Computed values

formula & space group & system & functional & remark & result & lab value \\
\hline
Ag2PbSnSe4 & No. 82 & In_Sn defect, 1 out of 4 & PBE & doubtful: it includes the strain energy of another functional's geometry & substitution energy -0.25 eV & - \\
InGaS3 (010) surface & No. 8 & 5.7 Å thick film & HSE06@PBE & - & calculated band gap 2.33 eV & bulk InGaS3 (P61): band gap = 2.73 eV (imaging spectroscopic ellipsometry) \\
Fe2CuNi & P4/mmm & (110) surface, 5.4 Å film & PBE & - & magnetic moment per atom 1.64 Bohr magnetons per atom & - \\
W2MoSi6 (110) surface & No. 69 & 5.9 Å thick film & PET-MAD-S 1.6 (machine-learned potential) & - & surface energy σ 2.52 J/m² & - \\
ordered Sn0.25Si0.75C (11-20) surface & No. 156 & 6.4 Å thick film & LDA & - & electron affinity 4.69 eV & - \\
CoCu3 (001) surface & No. 63 & 5.3 Å thick film & PBEsol & - & magnetic moment per atom 0.43 Bohr magnetons per atom & - \\
ordered In0.5Ga0.5Se & - & neutral In_Ga defect in a sheet, pure-element reservoirs, 32-atom supercell & MACE-MPA-0 (machine-learned potential) & - & E_f 0.16 eV & - \\
GaP & No. 12 & neutral V_P defect, -1% biaxial (11-20) strain, 36-atom supercell, Ga-rich conditions & PBE & doubtful: it includes the strain energy of another functional's geometry & E_f 1.44 eV & - \\
chalcopyrite AgGaSe2 & No. 122 & - & r2SCAN & - & conduction-band effective mass 0.10 m_e & - \\
HfSnO4 & No. 11 & - & PBE & - & a 6.059 Å; lattice constant b 3.481 Å; cell parameter along the c axis 7.307 Å; crystallographic density Dx 8.345 g cm⁻³; average nearest-neighbour interatomic distance 2.052 Å; β (conventional cell) 111.1 ° & - \\
In6AlAs7 & No. 1 & neutral V_As defect (site 2 of 7), pure-element reservoirs, 28-atom supercell & SCAN & doubtful: it includes the strain energy of another functional's geometry & E_f 2.59 eV & - \\
diamond cubic Si & No. 227 & - & GFN1-xTB (tight binding) & - & highest Γ-point phonon frequency of the simulation cell 440.2 cm^-1 & - \\